The (100) surface of tetragonal germanium(IV) oxide (film thickness 8.9 Å) was studied in PBE+D3(BJ) (remark: doubtful: it includes the strain energy of another functional's geometry), where its surface energy σ equals 1.16 J m-2. A V_S^{×} center (site 1 of 5) in ordered WS1.25Te0.75 (space group Pm) (24-atom supercell) was studied in PBE+D3(BJ), where its average outward displacement of the defect's nearest neighbors equals -0.033 Å and its maximum atomic displacement in the host lattice equals 0.045 Å. ZrSc7N8 (space group Fm-3m) was studied in DFT (PBE), where its calculated band gap equals 0.00 eV. Within r2SCAN meta-GGA, BaSrHfTiO6 (space group Pmm2) (remark: doubtful: the cell and its end members may not have kept one structure) is found to have an alloy formation enthalpy from the P4mm parent compounds BaSrTi2O6 and BaSrHf2O6 of 4.356 meV per atom. Within PET-MAD-S 1.6 (machine-learned potential), the (010) surface of TaW3Si8 (space group Cmmm) (film thickness 3.9 Å) is found to have a surface energy σ of 2.02 J m-2. Within PET-OMat-S (machine-learned potential), ordered YSc0.5Al1.5N3 (space group Pmmm) is found to have a formation energy per atom of -1.18 eV per atom. Sn3Ge3Se2STe3 (space group Cm) was studied in MACE-MPA-0 (machine-learned potential), where its arithmetic mean of the Voigt and Reuss shear moduli equals 13.78 GPa, its isotropic Young's modulus in the Voigt–Reuss–Hill (VRH) scheme equals 35.76 GPa, its highest Γ-point phonon frequency of the simulation cell equals 197.0 1/cm, its alloy formation enthalpy from the R3m parent compounds SnGeSeTe and SnGeSTe equals -1.140 meV per atom, its ν_VRH equals 0.298 and its longitudinal sound velocity vl (polycrystalline) equals 2.917 km/s. BaSrCa4F12 (space group C2/m) was studied in DFT-LDA, where its electron band mass equals 0.53 m₀. Within DFT (PBEsol), a V_N^{×} center in zirconium(III) nitride (space group P6_3/mmc) (36-atom supercell at +0.8% (0001) epitaxial strain) is found to have an average outward displacement of the defect's nearest neighbors of 0.047 Å and a maximum atomic displacement in the host lattice of 0.091 Å. Within PBE+rVV10L, a sheet of GeSb2Se2Te2 (space group R3m) (1 layer) (remark: doubtful: it includes the strain energy of another functional's geometry) is found to have a formation energy per atom of -0.12 eV per atom. The (11-20) surface of C2Si (space group P3m1) (5.9 Å film) was studied in SCAN (remark: doubtful: it includes the strain energy of another functional's geometry), where its surface energy σ equals 1.60 J m-2. The (100) surface of Nb2S5 (space group C2) (film thickness 19.5 Å) was studied in HSE06+D3(BJ), where its CBM depth below vacuum equals 5.61 eV. Within rSCAN, the (0001) surface of alpha-gallium sesquioxide (film thickness 9.1 Å) is found to have a CBM depth below vacuum of 4.07 eV. Experimentally, Ga2O3 (C2/m) has an electron affinity of 4 eV. A sheet of MoSe2 was studied in optB88-vdW, where its ionization potential equals 5.57 eV. Within DFT (PBEsol), the (11-20) surface of KYS2 (space group R-3m) (film thickness 8.1 Å) is found to have a CBM depth below vacuum of 2.26 eV. A Si_i^{×} center in SnSi5C6 (space group P3m1) (48-atom supercell) was studied in HSE06 hybrid DFT (remark: doubtful: the moment doesn't fit the electron count, so bands are partly filled on this k-mesh), where its calculated maximum gap around the Fermi energy equals 0.334 eV, its calculated ε(lowest unoccupied) − ε(highest occupied) equals 0.000 eV, its total spin moment ms of the cell equals 1.499 μ_B and its maximum atom-resolved spin moment equals 0.516 μ_B. Within DFT (PBE), a Mg_Na center (site 1 of 3) in Na5ReO6 (space group C2/m) (20% Mg-doped) is found to have a unit-cell edge length a of 5.484 Å, a cell length b of 9.492 Å, a c-axis length of 5.717 Å, an avg. dopant–NN distance (6 neighbors) of 2.146 Å and a relative variation of the volume per atom of -6.222 %. Within PBE+D3(BJ), YTaBr4Cl4 (space group P2) is found to have a formation energy per atom of -1.63 eV per atom. Within r2SCAN meta-GGA, the (101) surface of protactinium(IV) bromide (space group I4_1/amd) (film thickness 11.8 Å) is found to have a total magnetic moment per atom of 0.20 Bohr magnetons per atom. CaZn2Ge2 (space group P4/nmm) was studied in DFT (PBEsol), where its N(E) within ~0.2 eV of EF equals 0.196 states/eV per atom. Within MACE-MPA-0+D3(BJ) (machine-learned potential), a neutral O vacancy (4-fold site) in In2Ge2O7 (space group Fd-3m) (44-atom cell, from the pure elements) is found to have an E_f of 4.82 eV. A neutral Zr interstitial in HfZrO4 (space group I41/a) (24-atom cell, from the pure elements) was studied in MACE-MPA-0 (machine-learned potential), where its E_f equals 4.35 eV. Within DFT (PBEsol), the (100) surface of Ta2TiC3 (space group C2/m) (film thickness 19.8 Å) is found to have a mean NN distance of 2.155 Å, a geometric slab thickness excluding atomic radii of 17.66 Å and a separation of the closest pair of atoms of 2.062 Å. Within PBEsol0, a Mn_Fe center in naquite (iron monosilicide) (25% Mn-doped) (remark: doubtful) is found to have a calculated maximum gap around the Fermi energy of 1.440 eV, a calculated ε(lowest unoccupied) − ε(highest occupied) of 1.440 eV, a total spin moment ms of the cell of 1 μ_B and a maximum atom-resolved spin moment of 2.724 μ_B. As measured, undoped FeSi (P213) has a band gap of 0.06 eV (electrical transport).